crystal & symmetry & system & functional & remark & result & experiment \\
\hline
CoO₂ & Pnnm & - & r2SCAN+U+rVV10 & - & volume 8.3 Å³ per atom & CoO2 (Cm): volume 10.12 Å³/atom (diffraction) \\
Rb₃K₃P₂ & P3m1 & - & r2SCAN & - & calculated least direct gap 0.57 eV & - \\
Ni₁₂Be₅AlSi₆ & P3 & - & r2SCAN & - & density 6.37 g/cm³; energy above competing phases 22 meV/atom; cohesive energy 4.94 eV/atom; states at Fermi level 0.14 per eV per atom & - \\
TiPtCu₂ & Pm & - & r2SCAN & - & net magnetic moment 0.00 μB per atom & - \\
CoAlB & I-4m2 & - & r2SCAN & - & density 5.58 g/cm³; energy above competing phases 93 meV/atom; cohesive energy 5.10 eV/atom; states at Fermi level 0.32 per eV per atom & - \\
ZnAlGeN₃ & Pna2₁ & - & r2SCAN & - & net magnetic moment 0.00 μB per atom & - \\
Rb₉Pt₂C₄I₅ & C2/m & - & r2SCAN+rVV10 & - & bulk modulus 20 GPa & - \\
Cr₄OF₁₄ & C2/m & - & r2SCAN+U+rVV10 & - & formation energy -2.57 eV per atom & - \\
MnCoNi₂Si₂ & P3̄m1 & - & r2SCAN & - & largest atomic moment 3.49 μB; magnetisation 0.00 T; size of the spin polarisation at Fermi level 0.00 %; lead of parallel spins over the best other order -42 meV per magnetic atom & - \\
CsInO₂ & I4̄2d & - & the relaxation of a second structure type (r2SCAN+rVV10) & - & calculated change of the functional's gap to the α-NaFeO2-type form 0.32 eV; change of volume to the α-NaFeO2-type form -18.4 % & - \\
BaAlSn₃ & Pnma & - & r2SCAN & - & volume 30.5 Å³ per atom & - \\
SrFe₂O₅ & Cmmm & - & r2SCAN+U & - & volume 11.0 Å³ per atom & - \\
Mg3MoN4 & C2 & - & r2SCAN & - & density 4.52 g/cm³; energy above competing phases 90 meV/atom; cohesive energy 4.65 eV/atom & - \\
Sr₂TiSiO₆ & P2₁2₁2₁ & - & r2SCAN+rVV10 & - & formation energy -3.35 eV per atom & - \\
AlTiSe₃ & Cmc2₁ & - & HSE06+D3 & - & formation energy -1.14 eV per atom & - \\
(1 0 1)-oriented cristobalite-type PON surface & I2₁2₁2₁ & - & r2SCAN+rVV10 & - & surface energy 1.44 J/m² & - \\
VO & C2/m & - & r2SCAN+DMFT at 600 K, paramagnetic & - & largest instantaneous local moment along one axis by DMFT 2.48 μB; paramagnet's largest lasting local moment along one axis by DMFT 2.10 μB; gap of the paramagnet by DMFT 0.0 eV & - \\
Ni₃ScF₁₅ & P6₃/mcm & - & r2SCAN & - & net magnetic moment 0.00 μB per atom & - \\
Cu₂InGaSe₄ & I4̄ & - & r2SCAN & - & formation energy -0.56 eV per atom & - \\
Li₂Mn₃Ga₂Te₈ & P4̄ & - & r2SCAN & - & largest atomic moment 4.24 μB; magnetisation 0.33 T; size of the spin polarisation at Fermi level 100 %; lead of parallel spins over the best other order 8 meV per magnetic atom & - \\
Er2Al3N5 & Cmc21 & - & r2SCAN & - & volume 12.2 Å³ per atom & - \\
FeNiAs₂ & P2₁/m & j: 0.0, double counting: fixed, bands: r2scan, kelvin: 600 & r2SCAN+DMFT at 600 K with J = 0 eV and a fixed double counting & - & magnetic ions' share of the states at the poorer edge of the gap by DMFT, taken as 0 if there is no gap or a wide band sets it 0.00 % & - \\
MnFeSc₂O₆ & R3m & - & r2SCAN+U & - & volume 11.2 Å³ per atom & - \\
PbNiO₃ & R3c & - & HSE06 & - & formation energy -1.05 eV per atom & - \\
Cu₁₅CoFe₂Sc₁₈O₃₉ & P6̄2m & - & r2SCAN+U & - & volume 12.5 Å³ per atom & - \\
Li₂B₄O₇ & I4₁cd & - & r2SCAN & - & calculated band gap 6.58 eV & optical gap 7.3 eV (absorption edge) \\
MnFe3B2 & Amm2 & - & r2SCAN & - & largest atomic moment 2.73 μB; magnetisation 1.93 T; size of the spin polarisation at Fermi level 5 %; lead of parallel spins over the best other order 41 meV per magnetic atom & - \\
Mn2VTe5 & Pbca & - & r2SCAN+rVV10 & - & formation energy -0.46 eV per atom & - \\
VCr₂Cu & P4/nmm & - & r2SCAN & - & largest atomic moment 2.49 μB; magnetisation 0.00 T; size of the spin polarisation at Fermi level 0.00 % & - \\
TeS₇ & P2₁/c & light: 450, lifetime: 1, gap: HSE06, bands: semilocal, shift: -0.08 & AMSET (on r2SCAN's bands) & with an input set by hand & mobility of electrons in the cell 34.7 cm²/(V s); mobility of holes in the cell 15.2 cm²/(V s) & - \\
(3 1 1)-oriented KBaNb₂O₆ surface & Fm3̄m & - & r2SCAN & - & surface energy 1.22 J/m² & - \\
CaGeP2 & I-42d & - & the relaxation of a second structure type (r2SCAN) & - & calculated change of the functional's gap to the α-NaFeO2-type form -1.11 eV; change of volume to the α-NaFeO2-type form -12.9 % & - \\